Benchmark for Yb5Ag3 (I4/mcm)

Volume. Measurements give 29.33 Å³/atom (diffraction). Calculations give 27.21 Å³/atom with r2SCAN.

Density. In the lab it is 8.41 g/cm³ (Cr5B3 type, X-ray density, X-ray diffraction). Calculations give 9.07 g/cm³ with r2SCAN.